How well do first-principles methods describe diamond cubic Si (Fd-3m)?

### Static dielectric constant
| source | value | notes |
|---|---|---|
| DFT (PBEsol) | 13.3 | calculated |
| DFT (PBE) | 12.99 | calculated |
| B3LYP | 10.9 | calculated |
| r²SCANh | 11.1 | calculated |
| r²SCAN+rVV10 | 11.7 | calculated |
| RPBE | 12.8 | calculated |
| r²SCAN0 | 10.6 | calculated |
| r²SCAN+D4 | 11.7 | calculated |
| HSE06+D3 | 11.1 | calculated |
| r2SCAN meta-GGA | 11.7 | calculated |
| HSE06 hybrid DFT | 11.2 | calculated |
| r²SCAN+D3 | 11.7 | calculated |
| PBE0 | 10.9 | calculated |
| DFT-LDA | 13.3 | calculated |
| experiment | 12 | 298 K |
| experiment | 11.4 | diamond, single crystal |
| experiment | 11.8 | 298 K |

### C44
| source | value | notes |
|---|---|---|
| RPBE | 73.6 GPa | calculated |
| vdW-DF3-opt2 | 75 GPa | calculated |
| r2SCAN meta-GGA | 81.96 GPa | calculated |
| DFT (PBE) | 74.73 GPa | calculated |
| MS2 | 85.5 GPa | calculated |
| HSE06 hybrid DFT | 81.5 GPa | calculated |
| modified Tersoff (force field) | 77.05 GPa | calculated |
| vdW-DF2 | 72.8 GPa | calculated |
| rSCAN | 82.83 GPa | calculated |
| OFR2 | 79.2 GPa | calculated |
| Tersoff (force field) | 69.01 GPa | calculated |
| HSE06+D3 | 84 GPa | calculated |
| PBE0 | 82.2 GPa | calculated |
| SevenNet-0 (machine-learned potential) | 57.89 GPa | calculated |
| experiment | 79.62 GPa | cubic, single crystal, 298 K |
| experiment | 79.6 GPa | diamond, single crystal, pure |

### Hole mobility at 300 K
| source | value | notes |
|---|---|---|
| PBEsol on HSE06 bands + spin-orbit coupling | 553.4 cm²/(V s) | calculated |
| experiment | 500 cm²/(V s) | diamond structure, 293 K |
| experiment | 0.048 m²/(V s), or 480 cm²/(V s) | diamond cubic, 298 K |

### Poisson's ratio
| source | value | notes |
|---|---|---|
| DFT (PBE) | 0.215 | calculated |
| r²SCAN+rVV10 | 0.219 | calculated |
| PBE0 | 0.216 | calculated |
| PET-OMAD-S (machine-learned potential) | 0.258 | calculated |
| SevenNet-0 (machine-learned potential) | 0.278 | calculated |
| GFN1-xTB (tight binding) | 0.264 | calculated |
| r²SCAN+D4 | 0.216 | calculated |
| DFT-LDA | 0.225 | calculated |
| MEAM (force field) | 0.231 | calculated |
| DFT (PBEsol) | 0.231 | calculated |
| r2SCAN meta-GGA | 0.213 | calculated |
| HSE06 hybrid DFT | 0.216 | calculated |
| vdW-DF2 | 0.175 | calculated |
| revPBE | 0.209 | calculated |
| experiment | 0.22 | 298 K |
| experiment | 0.23 | polycrystal |

### C13
| source | value | notes |
|---|---|---|
| revPBE | 54 GPa | calculated |
| DFT (PBE) | 56.8 GPa | calculated |
| BLYP | 44.9 GPa | calculated |
| RPBE | 52.9 GPa | calculated |
| PBE0 | 63.1 GPa | calculated |
| AM05 | 60.7 GPa | calculated |
| vdW-DF2 | 45 GPa | calculated |
| HSE06 hybrid DFT | 62.4 GPa | calculated |
| optB86b-vdW | 59.1 GPa | calculated |
| r2SCAN meta-GGA | 61.5 GPa | calculated |
| DFT (PBEsol) | 62.4 GPa | calculated |
| r²SCAN+rVV10 | 63.5 GPa | calculated |
| DFT-LDA | 64.3 GPa | calculated |
| vdW-DF-cx | 61.3 GPa | calculated |
| experiment | 67.4 GPa | single crystal, sample axes, axes 1 and 2 not cube axes, laser ultrasonics group velocity |
| experiment | 63.9 GPa | single crystal, literature standard; sample axes, axes 1 and 2 not cube axes |

### C11
| source | value | notes |
|---|---|---|
| HSEsol | 171 GPa | calculated |
| HSE06 hybrid DFT | 169 GPa | calculated |
| DFT-LDA | 161.1 GPa | calculated |
| r²SCANh | 171 GPa | calculated |
| SCC-DFTB (tight binding) | 158.4 GPa | calculated |
| PET-OMAD-S (machine-learned potential) | 137.4 GPa | calculated |
| PW91 | 153.4 GPa | calculated |
| Tersoff (force field) | 142.5 GPa | calculated |
| GFN1-xTB (tight binding) | 129.3 GPa | calculated |
| MS2 | 173 GPa | calculated |
| DFT (PBE) | 153 GPa | calculated |
| LAK | 175 GPa | calculated |
| PBE+D3 | 156 GPa | calculated |
| DFT (PBEsol) | 156.4 GPa | calculated |
| experiment | 166 GPa | diamond, single crystal, pure |

### Young's modulus
| source | value | notes |
|---|---|---|
| OFR2 | 160 GPa | calculated |
| r2SCAN meta-GGA | 166.5 GPa | calculated |
| optB88-vdW | 153.8 GPa | calculated |
| DFT (PBEsol) | 151.6 GPa | calculated |
| MACE-MPA-0 (machine-learned potential) | 124 GPa | calculated |
| PBE0 | 168 GPa | calculated |
| LAK | 179 GPa | calculated |
| CHGNet 0.3.0 (machine-learned potential) | 105 GPa | calculated |
| DFT (PBE) | 151.9 GPa | calculated |
| AM05 | 152.5 GPa | calculated |
| BEEF-vdW | 158 GPa | calculated |
| r²SCAN+D3 | 168 GPa | calculated |
| B3LYP | 167 GPa | calculated |
| DFT-LDA | 157 GPa | calculated |
| experiment | 169 GPa | single crystal, bulk crystal |
| experiment | 165 GPa | single crystal, whisker |

### Highest zone-center phonon (calculated without LO-TO splitting)
| source | value | notes |
|---|---|---|
| vdW-DF3-opt2 | 507 cm⁻¹ | calculated |
| PBE0 | 531 cm⁻¹ | calculated |
| HSE06 hybrid DFT | 528 cm⁻¹ | calculated |
| r2SCAN meta-GGA | 518.1 cm⁻¹ | calculated |
| GFN1-xTB (tight binding) | 439.8 cm⁻¹ | calculated |
| rev-vdW-DF2 | 506 cm⁻¹ | calculated |
| MS2 | 536 cm⁻¹ | calculated |
| DFT (PBEsol) | 508.6 cm⁻¹ | calculated |
| r²SCAN+rVV10 | 520.3 cm⁻¹ | calculated |
| HISS | 544.1 cm⁻¹ | calculated |
| DFT (PBE) | 502.4 cm⁻¹ | calculated |
| r²SCAN+D4 | 523 cm⁻¹ | calculated |
| optB86b-vdW | 504.4 cm⁻¹ | calculated |
| DFT-LDA | 513.6 cm⁻¹ | calculated |
| experiment | 519.5 cm⁻¹ | diamond, Raman |
| experiment | 520.2 cm⁻¹ | diamond, single crystal, 298 K, Raman scattering |
| experiment | 520 cm⁻¹ | diamond cubic, single crystal, micro-Raman |
| experiment | 521 cm⁻¹ | at room temperature, by Raman spectroscopy |

### Thermal expansion at 300 K
| source | value | notes |
|---|---|---|
| r2SCAN meta-GGA | 2.9 10⁻⁶/K | calculated |
| DFT (PBEsol) | 2.276 10⁻⁶/K | calculated |
| PET-OMAD-S (machine-learned potential) | 2.043 10⁻⁶/K | calculated |
| DFT (PBE) | 2.926 10⁻⁶/K | calculated |
| DFT-LDA | 2.41 10⁻⁶/K | calculated |
| r²SCAN, quasi-harmonic to first order | 2.9 10⁻⁶/K | calculated |
| experiment | 2.6 10⁻⁶/K | 300 K |
| experiment | 2.62 10⁻⁶/K | diamond |
| experiment | 2.7 10⁻⁶/K | 293 to 473 K |
| experiment | 2.5 10⁻⁶/K | fcc, 293 K |

### LO phonon
| source | value | notes |
|---|---|---|
| DFT (PBE) | 503 cm⁻¹ | calculated |
| PET-MAD, harmonic, on a structure that the potential relaxed and DFT didn't | 510 cm⁻¹ | calculated |
| r²SCAN-L | 515 cm⁻¹ | calculated |
| revTPSS | 513 cm⁻¹ | calculated |
| optB88-vdW | 503 cm⁻¹ | calculated |
| vdW-DF2 | 490 cm⁻¹ | calculated |
| B3LYP | 518 cm⁻¹ | calculated |
| r²SCAN0 | 537 cm⁻¹ | calculated |
| HSE06 hybrid DFT | 528 cm⁻¹ | calculated |
| DFT-LDA | 514 cm⁻¹ | calculated |
| PBE+D3 | 517 cm⁻¹ | calculated |
| PBE0 | 531 cm⁻¹ | calculated |
| r2SCAN meta-GGA | 519 cm⁻¹ | calculated |
| DFT (PBEsol) | 509 cm⁻¹ | calculated |
| experiment | 15.5 THz, or 517 cm⁻¹ | degenerate LO and TO at zone centre |
| experiment | 520 cm⁻¹ | diamond, degenerate with TO, Raman |
| experiment | 15.53 THz, or 518 cm⁻¹ | degenerate LO and TO at zone centre |
| experiment | 526 cm⁻¹ | - |